First-principles data

Task: estimate the GGA-PBE result for a nanosheet of PbPS$_{3}$.
Answer: electron affinity χ 4.1 eV

Q: What does GGA-PBE give for HfNbAlC [P-3m1] (remark: doubtful: it includes the strain energy of another functional's geometry)?
A: The formation energy from the elements is -0.6 eV atom⁻¹.

Q: What does GGA-PBEsol give for Sn2PbSi [R3m]?
A: The D(E) averaged from about 0.2 eV below to about 0.2 eV above E$_{F}$ is 0.117 states/eV per atom.

Task: estimate the GGA-PBE result for TiZrHfN$_{3}$ [#12] ((001) plane strained biaxially by +0.5%).
Answer: D(E) averaged from about 0.4 eV below to about 0.4 eV above E$_{F}$ 0.321 states/eV per atom

Task: estimate the HSE06@PBE result for GaB$_{3}$P$_{4}$ [#215] (chemically ordered, P$\bar{4}$3m).
Answer: calculated VBM–CBM gap 1.1 eV

Q: What does r²SCAN give for BTaO4 [I41/amd]?
A: The static ε$_{r}$ is 14.

Q: What does r²SCAN give for AgSbTe2 [R-3m]?
A: The D(E) averaged from about 0.2 eV below to about 0.2 eV above E$_{F}$ is 0.195 states/eV per atom and the structural energy difference relative to the P4/mmm form is -57.82 meV atom⁻¹.

Task: estimate the r²SCAN result for Al$_{2}$Cu$_{6}$Nb$_{3}$Ti [#164].
Answer: D(E) averaged from about 0.4 eV below to about 0.4 eV above E$_{F}$ 0.652 states/eV per atom

Q: What does AM05 give for BiIn$_{2}$Ag$_{2}$ [#8]?
A: The atomic volume is 23 A^3/atom.

Task: estimate the PET-OMAD-S (machine-learned potential) result for AlScYN$_{3}$ [#107].
Answer: minimum optical phonon frequency ω$_{min}$ at the Γ point (imaginary modes negative) -202.0 1/cm

Q: What does PET-OMat-S (machine-learned potential) give for hexagonal-diamond Ge [P63/mmc]?
A: The minimum optical phonon frequency ω$_{min}$ at the Γ point (imaginary modes negative) is 48.76 1/cm.

Task: estimate the GGA-PBEsol result for hcp Cd [P63/mmc].
Answer: D(E) averaged from about 0.2 eV below to about 0.2 eV above E$_{F}$ 0.222 states/eV per atom

Task: estimate the GGA-PBEsol result for Au5Ag [P2/m] (+2.4% biaxial strain in the (001) plane).
Answer: D(E) averaged from about 0.2 eV below to about 0.2 eV above E$_{F}$ 0.261 states/eV per atom and average of the two in-plane principal stresses (tension taken as positive) 5.156 GPa

Q: What does MACE-MPA-0 (machine-learned potential) give for NbCuNa$_{2}$O$_{4}$ [#187] (at a pressure of 6 GPa)?
A: The atomic volume is 13 A^3/atom.

Task: estimate the PBE+U result for Tl2Ti2V2O11 [C2/m].
Answer: lattice parameter along the a axis 15.32 Å, length of lattice vector b 3.661 Å, cell parameter along the c axis 10.34 Å and lattice parameter β (conventional cell) 132.1 deg

Task: estimate the GGA-PBEsol result for NbHf$_{2}$N$_{3}$ [#139] (+2.4% uniaxial deformation along [001], cell otherwise fixed).
Answer: D(E) averaged from about 0.2 eV below to about 0.2 eV above E$_{F}$ 0.334 states/eV per atom, strain-induced change in total energy 10.89 meV atom⁻¹ and uniaxial stress (tension positive) 12.54 GPa

Q: What does GGA-PBE give for CuMgSbBr [#123]?
A: The density is 5.129 g/cm³, the average nearest-neighbor distance is 2.676 Å, the lattice parameter along the a axis is 4.185 Å, the cell parameter along the c axis is 5.352 Å and the average distance from the Sb site to its 6 nearest neighbors is 2.865 Å.

Q: What does r²SCAN give for HfZr3O8 [P-4m2] (-0.8% biaxial strain in the (001) plane)?
A: The strain-induced change in total energy is 2.909 meV atom⁻¹ and the average of the two in-plane principal stresses (tension taken as positive) is -4.861 GPa.

Task: estimate the rVV10 result for tetragonal FeTe [P4/nmm] (remark: without LO-TO splitting).
Answer: ω$_{max}$(Γ) 262 1/cm

Q: What does rev-vdW-DF2 give for Mo$_{3}$WS$_{2}$Se$_{6}$ [#8]?
A: The calculated E$_{g}$ (direct) is 1.287 eV.

Task: estimate the rSCAN result for a nanosheet of GaIn$_{4}$AlTe$_{3}$Se$_{3}$ (biaxial strain ε$_{∥}$ = +1.5%).
Answer: calculated E$_{g}$ (direct) 1.692 eV

Task: estimate the PET-OMat-S (machine-learned potential) result for TiNb$_{3}$N$_{4}$ [#187].
Answer: Voigt–Reuss–Hill shear modulus 196.7 GPa, E$_{VRH}$ 483.6 GPa, elastic stiffness c11 549.3 GPa, elastic stiffness c12 167.4 GPa, elastic stiffness c13 136.3 GPa and elastic stiffness c33 710.4 GPa

Q: What does rev-vdW-DF2 give for 2H-WSSe [P63mc] (-1% biaxial strain in the (0001) plane)?
A: The calculated E$_{g}$ (direct) is 1.812 eV.
Experiment gives WSSe (alloy, P63/mmc) an optical gap of 1.77 eV (1 layer, micro-photoluminescence peak).

Task: estimate the GGA-PBE result for IrTiSr$_{2}$S$_{6}$ [#87].
Answer: atomic volume 21 A^3/atom

Q: What does GGA-PBE give for NbN [Fm-3m] (on the lattice of ZrN)?
A: The D(E) averaged from about 0.2 eV below to about 0.2 eV above E$_{F}$ is 0.530 states/eV per atom and the avg. Fermi velocity v$_{F}$ is 7.567 10⁵ m/s.

Task: estimate the r²SCAN+rVV10 result for ZnPb$_{2}$F$_{6}$ [#139] (at a pressure of 5 GPa).
Answer: m$_{e}$* 0.80 m_e

Q: What does GGA-PBE give for Al$_{2}$Mg$_{3}$N$_{4}$ [#15] (+3% (100) biaxial strain, out-of-plane dimension fixed)?
A: The average nearest-neighbor distance is 2.027 Å, the distance from aluminum to the closest atom in its first coordination shell is 1.909 Å and the longest Al bond length in the first coordination shell is 1.972 Å.

Q: What does GGA-PBE give for NbTaNa$_{2}$O$_{6}$ [#148] (-3% [0001] uniaxial strain)?
A: The strain-induced change in total energy is 7.644 meV atom⁻¹ and the uniaxial stress (tension positive) is -6.369 GPa.

Q: What does r²SCAN give for AlH$_{2}$F [#123] (in the unit cell of GaH$_{2}$F)?
A: The calculated E$_{g}$ (direct) is 4.323 eV.

Task: estimate the r²SCAN result for In$_{3}$Ag$_{5}$Sb$_{4}$ [#25] (remark: doubtful: it includes the strain energy of another functional's geometry).
Answer: formation energy from the elements 0.1 eV atom⁻¹

Q: What does GGA-PBEsol give for MoWCSi [#156] ((0001) plane strained biaxially by -2%)?
A: The perpendicular strain ε$_{⊥}$ along the (0001) normal is 1.486 %.

Q: What does TASK give for GaBSb$_{2}$ [#115]?
A: The reciprocal of the direction-averaged inverse hole effective mass is 0.099 m_e.